DFT results

Calculations on ordered Cs0.5Rb0.5PbBr3 (P4/mmm) with HSE06 yield a theoretical Eg^dir of 2.443 eV.
With HSEsol, we obtain for θ-Al2O3 (C2/m) (ε_biax = +1.5% in the (001) plane) a theoretical Eg^dir of 6.194 eV. Experiment gives unstrained Al2O3 (R-3c) a band gap of 9.57 eV (at an unstated temperature, by vacuum ultraviolet spectroscopy).
Calculations on In2GaAlO6 (Cm) with HSE06@PBE yield a theoretical Eg^dir of 3.381 eV.
With HSE06, we obtain for a sheet of HfZr2Se6 a theoretical Eg^dir of 1.944 eV.
Calculations on ordered PbSe0.5Te0.5 (R-3m) (at the lattice parameters of Sn2SeTe) with r2SCAN+rVV10 yield a theoretical Eg^dir of 0.564 eV. Measurements on unstrained PbSe0.5Te0.5 (alloy, Fm-3m) find a band gap of 0.3 eV (300 K, optical gap).
With HSE06@PBE, we obtain for a free-standing 2D crystal of CaPb3I8 (under an in-plane biaxial strain of +3%) a theoretical Eg^dir of 3.746 eV.
With HSE06, we obtain for AlSi2NbO8 (I-4m2) a theoretical Eg^dir of 5.092 eV.
With HSE06@PBE, we obtain for a free-standing 2D crystal of ordered TlCl0.5I0.5 a theoretical Eg^dir of 2.804 eV.
With PBEsol, we obtain for Rb2CaH4 (I4/mmm) a theoretical Eg^dir of 3.108 eV.
Calculations on ordered Cd0.5Hg0.5Br2 (P-4m2) (ε_biax = +0.75% in the (001) plane) with PBE+D3 yield a theoretical Eg^dir of 1.722 eV.
Calculations on Li3OCl (Pm-3m) with PBEsol yield a theoretical Eg^dir of 4.754 eV.
With PBE, we obtain for ordered Sn0.5Ge1.5SiN4 (Pm) (+2.25% shear, axes [001] and [010]) a theoretical Eg^dir of 2.421 eV.
Calculations on Sb3AsSe3 (R3m) (uniaxial strain ∥ [1-100]: -2.4%) with HSE06 yield a theoretical Eg^dir of 1.646 eV.
Calculations on ordered Ga1.5Al0.5O3 (Cm) (uniaxial strain ∥ [010]: +1%) with RPBE yield a theoretical Eg^dir of 2.806 eV. When Ga1.5Al0.5O3 (alloy, monoclinic beta, C2/m) is measured, the band gap is 5.15 eV (film, XPS energy loss onset).
With r2SCAN, we obtain for YAl3B2N6 (Cm) a theoretical Eg^dir of 1.255 eV.
With PBEsol, we obtain for Ge5Si3 (Cm) (+3% biaxial strain in the (001) plane, other dimensions held) (remark: doubtful: the gap is so narrow that the bands may be crossed or inverted) a theoretical Eg^dir of 0.041 eV.
With GLLB-SC, we obtain for ordered Ge0.125Si0.875C (P3m1) (+1.5% shear, axes [1-100] and [0001]) a theoretical Eg^dir of 4.554 eV.
Calculations on GaScBN3 (P3m1) (at the lattice parameters of GaAlBN3) with r2SCAN yield a theoretical Eg^dir of 2.892 eV.
With r2SCAN0, we obtain for LiAlO2 (Pna2_1) a theoretical Eg^dir of 8.222 eV.
With HSE06@PBE, we obtain for ordered In0.75Ga0.25Te0.5Se0.5 (P3m1) (remark: doubtful: a single step from semilocal orbitals may not be sound here) a theoretical Eg^dir of 0.338 eV.
With HSE06@PBE, we obtain for ordered In0.125Ga0.875Se (P3m1) (ε_biax = -4.5% in the (0001) plane) a theoretical Eg^dir of 2.365 eV.
With GW (G0W0@PBE), we obtain for bulk Janus 3R-MoSSe a theoretical Eg^dir of 2.114 eV.
With PBE, we obtain for ordered Mg0.25Zn0.75O (Amm2) (uniaxial strain ∥ [010]: -1%) a theoretical Eg^dir of 1.286 eV. In experiments on Mg0.25Zn0.75O (alloy, P63mc), the band gap is 3.83 eV (film, optical absorption).
With r2SCAN, we obtain for Sc2LuAlO6 (R3) a theoretical Eg^dir of 4.994 eV.
Calculations on Li2PbO2 (C2/c) with HSE03 yield a theoretical Eg^dir of 3.409 eV.
With PBEsol, we obtain for ordered Sc0.75In0.25N (Cmmm) (under biaxial strain of +2.4% in the (001) plane, other dimensions fixed) a theoretical Eg^dir of 0.662 eV.
With r2SCAN, we obtain for Al4SbAs3 (P-43m) (-0.75% biaxial strain in the (001) plane) a theoretical Eg^dir of 1.073 eV.
With PBEsol, we obtain for ordered K1.5Na0.5CrO4 (P-3m1) (uniaxial strain ∥ [0001]: -2%) a theoretical Eg^dir of 2.910 eV.
With HSE06@PBE, we obtain for ordered ZnS0.5Se0.5 (P3m1) (uniaxial strain ∥ [0001]: -2.25%) a theoretical Eg^dir of 2.747 eV.
With HSE06@PBE, we obtain for GeO2 (I-4m2) (+1% biaxial strain in the (100) plane) a theoretical Eg^dir of 5.198 eV. Experimentally, unstrained GeO2 (rutile, P42/mnm) has a band gap of 4.68 eV.
With HSE06, we obtain for tetragonal perovskite PbTiO3 (under biaxial strain of +2.4% in the (001) plane, other dimensions fixed) a theoretical Eg^dir of 3.513 eV.
Calculations on B2AsSb (P-4m2) with PBEsol yield a theoretical Eg^dir of 0.825 eV.